Calculations on LaFe2P2 (I4/mmm) with r²SCAN yield a maximum on-site magnetic moment of 2.34 Bohr magnetons, a magnetic polarization J of 0.00 T, a magnitude of the spin polarization at the Fermi level of 0.0 % and an energetic preference for ferromagnetism over the lowest-lying alternative ordering of -107 meV per magnetic atom.
Calculations on trimanganese silicide (Pm-3n) with r²SCAN yield a density of 6.28 g/cm3, an energy of cohesion of 3.76 eV/atom and a D(EF) of 0.64 per eV per atom. In experiments on Mn3Si (β), the density is 6.6 g/cm³ (phase stable above 600°, X-ray).
Calculations on CuCo3Ru4O12 (Im-3) with r²SCAN yield a formation energy of -1.04 eV/atom.
With r2SCAN+rVV10, we obtain for HgCl (Pna21) a density of 7.53 g/cm3, an energy relative to competing phases of 34 meV per atom and an energy of cohesion of 1.73 eV/atom. As measured, Hg2Cl2 (I4/mmm) has a cohesive energy of 631.21 kJ/mol (enthalpy of atomisation at 298 K). As measured, HgCl (calomel, I4/mmm) has a density of 7.166 g/cm³ (299 K, X-ray diffraction).
Calculations on silver tetrafluoroaurate (I4/mcm) with PBE yield a theoretical direct gap Eg^dir of 1.30 eV.
With HSE06, we obtain for La2SeS2 (Pnma) a theoretical direct gap Eg^dir of 1.26 eV, a density of 5.31 g/cm3 and an energy relative to competing phases of 31 meV per atom.
With r²SCAN, we obtain for CaNi3ZnGe (P-62m) a density of 6.67 g/cm3, an energy of cohesion of 3.93 eV/atom and a D(EF) of 0.372 per eV per atom.
With HSE06, we obtain for Be2SiO4 (I-4) a theoretical band gap of 8.10 eV. In the lab, Be2SiO4 (R-3) shows a band gap of 8.5 eV (single crystal, 300 K, estimate from VUV reflection and luminescence excitation spectra).